DFT results

In experiments on TiCo (Pm-3m), the bulk modulus is 154 GPa. When B2 TiCo (#221) is calculated with r2SCAN meta-GGA, the bulk modulus is 160 GPa.
We ran r2SCAN+rVV10 with HSE06 band edges on AlN(10-10) deposited on hexagonal BN(0001) and found that its valence offset (film less substrate) is -0.0465 eV and its conduction offset (film less substrate) is 0.0808 eV.
When a Mo(110)/SrSnO3(010) Schottky contact, lattice match 3 is calculated with r2SCAN+rVV10 with HSE06 band edges (remark: this method failed a lab check: a barrier's change between two metals on one substrate), the electron barrier is 0.184 eV and the hole barrier is 3.39 eV.
When SiO2(101) [P41212]/hexagonal MoS2(0001) is calculated with r2SCAN+rVV10, the work of separation is 0.0959 J/m², the shortest distance across is 1.60 Å and the interface dipole is 0.621 eV.
We ran r2SCAN+rVV10 with HSE06 band edges on the 2D heterostructure MgAl2S4/PtO2 and found that its electron barrier from the lower sheet into the upper is 1.88 eV.
When the ZnS(110)–Ga interface is calculated with r2SCAN with HSE06 band edges (remark: this method failed a lab check: a barrier's change between two contacts on one III–V crystal; this method failed a lab check: a barrier's change between two nitrides or other such compounds on Si or Ge), the electron barrier is 1.00 eV and the hole barrier is 2.36 eV.
We ran r2SCAN+rVV10 with HSE06 band edges on LiCl(100) deposited on BaSiO3(001) and found that its valence offset (film less substrate) is -0.541 eV and its conduction offset (film less substrate) is 0.893 eV.
When the In0.3125Ga0.6875As0.3125Sb0.6875/In0.1875Al0.8125As interface (substrate: InP(001)) is calculated with HSE06 with spin–orbit coupling, the electron barrier from the first layer into the second is 0.314 eV, the hole barrier from the first layer into the second is 1.09 eV and the calculated second layer's gap is 1.75 eV.
When Cmcm CaSO4(100) on P-3m1 Pd3P2S8(0001) is calculated with r2SCAN+rVV10 with HSE06 band edges, the valence offset (film less substrate) is -1.40 eV and the conduction offset (film less substrate) is 4.30 eV.
We ran r2SCAN+rVV10 on tetragonal ZrO2(101)/MgCl2(0001) and found that its work of separation is 0.339 J/m², its shortest distance across is 3.20 Å and its interface dipole is 0.660 eV.
When cubic C(110) deposited on CdCN2(01-12), lattice match 2 is calculated with r2SCAN+rVV10 with HSE06 band edges, the valence offset (film less substrate) is 0.751 eV and the conduction offset (film less substrate) is 2.46 eV.
We ran r2SCAN+rVV10 with HSE06 band edges on Fe2O3(0001) deposited on rhombohedral Ga2O3(0001) and found that its valence offset (film less substrate) is 0.837 eV and its conduction offset (film less substrate) is -0.354 eV.
We ran r2SCAN+rVV10 with HSE06 band edges on Y2Ti2O7(110) deposited on BeTe(110) and found that its valence offset (film less substrate) is -3.50 eV and its conduction offset (film less substrate) is -1.38 eV.
We ran r2SCAN+rVV10 on ScN(100)/Sc2O3(100), lattice match 2 and found that its work of separation is 1.21 J/m², its shortest distance across is 2.07 Å and its interface dipole is 0.588 eV.
We ran r2SCAN meta-GGA on the (311) facet of cubic Th6In2O (#225) and found that its work function is 3.07 eV.
When Cmcm Y3Ge4(001) on P63mc GaN(10-10) is calculated with r2SCAN+rVV10 with HSE06 band edges (remark: this method failed a lab check: a barrier's change between two metals on one substrate), the electron barrier is 0.874 eV and the hole barrier is 2.33 eV.
We ran r2SCAN+rVV10 on Pd3Te2(010)/NaCl(100) (remark: this method failed a lab check: work of separation) and found that its work of separation is 0.488 J/m².
We ran HSE06 with spin–orbit coupling on the Ge/Ge0.875Sn0.125 interface (substrate: Ge(001)) and found that its calculated first layer's gap is 0.716 eV.
We ran r2SCAN meta-GGA on NiSi2 on In2AsP(110) and found that its interface energy is 0.962 J/m².
When MgAl2O4(110) deposited on InP(110) is calculated with r2SCAN+rVV10 with HSE06 band edges, the valence offset (film less substrate) is -3.41 eV and the conduction offset (film less substrate) is 2.48 eV.
We ran r2SCAN+rVV10 on LaSb(100)/KH(100) (remark: this method failed a lab check: work of separation) and found that its work of separation is 0.424 J/m².
We ran r2SCAN+rVV10 with HSE06 band edges on the 2D heterostructure ZrSSe/PtTeS (remark: this method failed a lab check: barrier for holes) and found that its hole barrier from the lower sheet into the upper is -0.127 eV.
When tetragonal ordered IrGa0.5Al0.5 (#123) is calculated with DFT (PBEsol), the volume is 13.6 Å³/atom.
We ran a dielectric-dependent hybrid with spin–orbit coupling on the SrZr0.25Ti0.75O3/CaSnO3 interface (substrate: NdGaO3(001)) and found that its hole barrier from the first layer into the second is 0.823 eV, its calculated first layer's gap is 3.82 eV and its calculated second layer's gap is 5.32 eV.
We ran derived from HSE06 and from an estimate of the branch point (r2SCAN) on tetragonal InSbO4 (#109) and found that its shifted height of the branch point above the conduction-band bottom is 1.000 eV.
When cubic CdSe(110)/ZnGa2O4(110) is calculated with r2SCAN+rVV10, the work of separation is 0.934 J/m², the shortest distance across is 2.29 Å and the interface dipole is -0.274 eV.
We ran r2SCAN meta-GGA on triclinic ordered ZnTe0.125Se0.25S0.625 (#1) and found that its density is 4.71 g/cm³, its energy above competing phases is 27 meV/atom and its cohesive energy is 2.99 eV/atom.
When R-3m Bi3Se4(0001) on Fm-3m BaF2(111), fit 2 is calculated with r2SCAN+rVV10, the shortest distance across is 3.06 Å and the interface dipole is -0.0176 eV.
We ran r2SCAN+rVV10 with HSE06 band edges on a Ti(0001)/Ba5Nb4O15(0001) Schottky contact (remark: this method failed a lab check: a barrier's change between two metals on one substrate) and found that its electron barrier is 0.487 eV and its hole barrier is 3.61 eV.
When BaSiF6(11-20)/Bi2Se3(0001) is calculated with r2SCAN+rVV10, the work of separation is 0.202 J/m², the shortest distance across is 2.89 Å and the interface dipole is 0.0679 eV.
We ran r2SCAN+rVV10 with HSE06 band edges on NaCl(100) deposited on Sc2O3(110) and found that its valence offset (film less substrate) is -0.761 eV and its conduction offset (film less substrate) is 0.239 eV.
When tetragonal Na3Zn2Al3S8 (#81) is calculated with r2SCAN meta-GGA, the electronic permittivity by r2SCAN is 4.16.